According to hybrid DFT (HSE06), MgZn4S5 in I-4 has a calculated Eg of 3.65 eV.
At the DFT (r2SCAN) level, Zr3YN4 in Pm-3m, #221 shows a rigidity modulus of 160 GPa and an elastic modulus (E) of 393 GPa.
According to DFT (r2SCAN), the (010) surface of Mn3Fe5 in Cmmm has a surface energy γ of 2.25 J/m2.
According to DFT (r2SCAN), Fe2Ga in Pnma has a total magnetic moment per atom of 1.67 μB per atom.
According to the RPA on formation and cohesion (on r2SCAN's orbitals), Ti2Sc2O7 in C2/m, #12 (remark: from hcp Ti) has an E_f (RPA) of -3.48 eV atom⁻¹.
According to DFT (r2SCAN), NiSrNaH6 in F-43m, #216 has a mass of H2 liberated in step 1 per unit mass of starting material of 0.29 %.
According to r2SCAN+DMFT at 300 K with a fixed double counting, Fe3B2 in P4/mbm, #127 (double counting: fixed, bands: r2scan, kelvin: 300) has a smaller of the magnetic-ion shares of the valence and conduction band edge states in DMFT, taken as 0 when no gap exists or a wide band sets it of 0.00 %.
At the the RPA on the bulk modulus (on r2SCAN's orbitals) level, GaCd2CuTe4 in I-42m, #121 shows a B_RPA of 47.5 GPa.
According to rev-vdW-DF2, Sb2TeS2 in C2/m, #12 has an average volume per atom of 27.8 Å3/atom.
According to DFT (r2SCAN), Sr4Bi3 in I-43d has an average volume per atom of 37.6 Å3/atom. In the lab, it shows a volume of 36.81 Å³/atom (diffraction).
According to DFT (r2SCAN), Mg2SnSiN4 in I-42m has a crystal density of 4.33 g/cm3, an E_hull (compound itself excluded from the hull) of 74 meV per atom and an E_coh of 4.67 eV atom⁻¹.
According to r2SCAN+rVV10, AlN in F-43m has a formation energy of -1.65 eV atom⁻¹. Measurements on AlN (P63mc) find a formation enthalpy of -75 kcal/mol (298 K).
At the DFT (r2SCAN) level, Ga16Ru7Zr6 in Fm-3m, #225 shows an average volume per atom of 16.1 Å3/atom.
According to r2SCAN+U, Fe2Sr3O5 in Immm, #71 has a total magnetic moment per atom of 0.00 μB per atom.
At the r2SCAN+rVV10 level, SnCd2Se4 in I-4, #82 shows an average volume per atom of 28.2 Å3/atom.
According to DFT (r2SCAN), the (01-12) surface of Ca3TeO6 in R-3 has an ionization potential of 4.81 eV.